{"formula": "alpha-nickel(II) molybdate", "measured": "band gap 2.0 eV, ordered moment 1.62 μB (for Ni, 1.5 K, neutron powder diffraction)", "xc": "HSE06 hybrid DFT", "computed width of the largest electronic gap close to E_F [eV]": 3.999, "computed occupied-unoccupied gap [eV]": 3.999, "maximum spin magnetic moment on a single atom [μ_B]": 1.717}
{"formula": "rhombohedral InAl₄P₄As", "sg": "R3m", "case": "In_{Al}[0] (site 2 of 4), 40-atom supercell", "xc": "r²SCAN+D3(BJ)-ATM", "computed width of the largest electronic gap close to E_F [eV]": 1.533, "computed occupied-unoccupied gap [eV]": 1.533}
{"formula": "tetragonal CdHgSe₂", "sg": "I4̄2d", "case": "Br_{Se}, site fraction 1/16", "xc": "HSE06 hybrid DFT", "computed width of the largest electronic gap close to E_F [eV]": 0.577, "computed occupied-unoccupied gap [eV]": 0.000}
{"formula": "SeS2", "sg": "P1", "xc": "HSE06+D3(BJ)", "computed width of the largest electronic gap close to E_F [eV]": 2.235, "computed occupied-unoccupied gap [eV]": 2.235}
{"formula": "orthorhombic lead diselenide", "sg": "Pnnm", "xc": "r²SCAN0", "computed width of the largest electronic gap close to E_F [eV]": 1.449, "computed occupied-unoccupied gap [eV]": 1.449}
{"formula": "monoclinic Sn₃Pt₂S₁₀", "sg": "C2/m", "case": "Cl_{S} (site 1 of 5), site fraction 1/30", "xc": "vdW-DF-cx", "computed width of the largest electronic gap close to E_F [eV]": 1.165, "computed occupied-unoccupied gap [eV]": 0.000}
{"formula": "rhombohedral ScZn₂SbO₆", "sg": "R3", "xc": "WC", "computed width of the largest electronic gap close to E_F [eV]": 2.692, "computed occupied-unoccupied gap [eV]": 2.692}
{"formula": "trigonal yttrium(III) fluoride", "sg": "P3̄c1", "case": "V_{F}[0] (next to 6 F and 3 Y), 24-atom supercell", "xc": "DD-r²SCANH", "computed width of the largest electronic gap close to E_F [eV]": 7.433, "computed occupied-unoccupied gap [eV]": 3.600, "total spin moment m_s of the cell [μ_B]": 1, "maximum spin magnetic moment on a single atom [μ_B]": 0.082}
{"formula": "cubic dicesium sodium yttrium hexachloride", "sg": "Fm3̄m", "xc": "HSE06+SOC", "computed width of the largest electronic gap close to E_F [eV]": 6.510, "computed occupied-unoccupied gap [eV]": 6.510}
{"formula": "tetragonal cadmium indium oxide", "sg": "I4₁/amd", "case": "As_{Cd}, site fraction 1/4", "xc": "HSE06 hybrid DFT", "remark": "doubtful: the cell isn't fully relaxed", "computed width of the largest electronic gap close to E_F [eV]": 1.495, "computed occupied-unoccupied gap [eV]": 0.000}
{"formula": "rhombohedral Rb₄SeTe", "sg": "R3̄m", "case": "V_{Se}[0], 24-atom supercell", "xc": "B3LYP", "computed width of the largest electronic gap close to E_F [eV]": 1.716, "computed occupied-unoccupied gap [eV]": 1.188}
{"formula": "monoclinic SrGe₂O₅", "sg": "C2/c", "xc": "evGW0@r²SCAN", "computed width of the largest electronic gap close to E_F [eV]": 5.181, "computed occupied-unoccupied gap [eV]": 5.181}
{"formula": "rhombohedral Sb₂Se₂Te", "sg": "R3m", "case": "Bi_{Sb} (next to 6 Se), site fraction 1/14", "xc": "HSE06+D3(BJ)", "computed width of the largest electronic gap close to E_F [eV]": 0.608, "computed occupied-unoccupied gap [eV]": 0.608}
{"formula": "monoclinic Lu₂TiO₅", "sg": "P2₁/m", "xc": "HSE06 hybrid DFT", "computed width of the largest electronic gap close to E_F [eV]": 4.797, "computed occupied-unoccupied gap [eV]": 4.797}
{"formula": "W3MoSe4Te4", "sg": "P-6m2", "case": "Sb substituting for Mo, 1 in 4", "xc": "HSE06 hybrid DFT", "remark": "doubtful: the moment doesn't fit the electron count, so bands are partly filled on this k-mesh", "computed width of the largest electronic gap close to E_F [eV]": 0.345, "computed occupied-unoccupied gap [eV]": 0.000, "total spin moment m_s of the cell [μ_B]": 0.500, "maximum spin magnetic moment on a single atom [μ_B]": 0.142}
{"formula": "trigonal HfZr₂TiS₈", "sg": "P3̄m1", "xc": "DD-r²SCANH", "computed width of the largest electronic gap close to E_F [eV]": 1.214, "computed occupied-unoccupied gap [eV]": 1.214}
{"formula": "rhombohedral CaTlTeI", "sg": "R3m", "case": "V_{Te}[0], 28-atom supercell", "xc": "DFT-LDA", "computed width of the largest electronic gap close to E_F [eV]": 1.185, "computed occupied-unoccupied gap [eV]": 0.832}
{"formula": "trigonal MoZnInF₆", "sg": "P312", "case": "Moᵢ[0], 27-atom supercell", "xc": "r2SCAN meta-GGA", "computed width of the largest electronic gap close to E_F [eV]": 1.830, "computed occupied-unoccupied gap [eV]": 1.830}
{"formula": "cubic Yb₂RuH₆", "sg": "Fm3̄m", "case": "Heᵢ[0], 36-atom supercell", "xc": "DFT (PBEsol)", "remark": "4f levels left out", "computed width of the largest electronic gap close to E_F [eV]": 2.388, "computed occupied-unoccupied gap [eV]": 2.388}
{"formula": "delafossite ScCuO2", "sg": "R-3m", "case": "Li substituting for Cu, 1 in 7", "measured": "undoped ScCuO2 (3-layer polytype, R-3m): optical gap 3.88 eV (powder, UV-vis absorption spectra)", "xc": "HSE06 hybrid DFT", "computed width of the largest electronic gap close to E_F [eV]": 3.780, "computed occupied-unoccupied gap [eV]": 3.780}
{"formula": "orthorhombic ZrSnSe₄", "sg": "Cmc2₁", "case": "La_{Zr}, site fraction 1/6", "xc": "OFR2", "computed width of the largest electronic gap close to E_F [eV]": 0.589, "computed occupied-unoccupied gap [eV]": 0.000}
{"formula": "orthorhombic Cd₄SSe₂Te", "sg": "Amm2", "case": "Te_{S}[0], 32-atom supercell", "xc": "HSE06 hybrid DFT", "computed width of the largest electronic gap close to E_F [eV]": 1.190, "computed occupied-unoccupied gap [eV]": 1.190}
{"formula": "monoclinic KCuBi₂S₄", "sg": "P2₁", "case": "Ag_{Cu}, site fraction 1/4", "xc": "DFT-LDA", "computed width of the largest electronic gap close to E_F [eV]": 0.673, "computed occupied-unoccupied gap [eV]": 0.673}
{"formula": "orthorhombic Sr₂CuF₆", "sg": "Cmce", "case": "V_{Cu}[0], 36-atom supercell", "xc": "DD-r²SCANH", "remark": "doubtful", "computed width of the largest electronic gap close to E_F [eV]": 4.483}